First-principles data

compound  symmetry  case  experiment  method  remark  result
paramontroseite VO2  Pnma  +3.6% [001]/[100] shear strain  -  HISS  -  largest atomic spin magnetic moment 0.874 μB; strain energy per atom 2.179 meV per atom; shear stress τ 1.834 GPa
Cu2ZnSiS4  Pmn21  at 2.5 GPa  -  r²SCAN  -  minimum optical phonon frequency ω_min at the Γ point (imaginary modes negative) 64.16 cm-1; average high-frequency dielectric constant 6.737; mean long-wavelength refractive index 2.595
Ca2IrRhN2  Pmmm  -  -  PBEsol  -  N(E) within ~0.2 eV of EF 0.428 states/eV per atom; arithmetic mean of the Voigt and Reuss shear moduli 56.52 GPa; Young's modulus (Voigt–Reuss–Hill average) 144.7 GPa; Poisson's ratio (Voigt–Reuss–Hill average) 0.280; longitudinal acoustic velocity (polycrystalline average) 5.109 km/s; aggregate shear-wave velocity VS 2.822 km/s
hexagonal ZnS  -  +0.75% [0001]/[1-100] shear strain  unstrained ZnS (F-43m): highest zone-centre phonon 277 cm⁻¹ (Raman scattering at room temperature)  SG4  without LO-TO splitting  top zone-centre optical mode 336 cm-1
Zr2Si  I4/mcm  -  -  PET-OMAD-S (machine-learned potential)  -  arithmetic mean of the Voigt and Reuss shear moduli 72.94 GPa; Young's modulus (Voigt–Reuss–Hill average) 180.2 GPa; C11 203.6 GPa; C12 60.28 GPa; C13 79.80 GPa; C33 172.8 GPa
LaCoZnGa2  I-4m2  -  -  r²SCAN  -  net magnetic moment μ 0.33 Bohr magnetons per atom
Sr6In2GaSi3  C2  -  -  HSE06  -  ΔEf -0.46 eV/atom
CsCuS  Cmcm  uniaxial strain ∥ [010]: +2.4%  -  PET-OMat-S (machine-learned potential)  -  average volume per atom 34.7 A^3/atom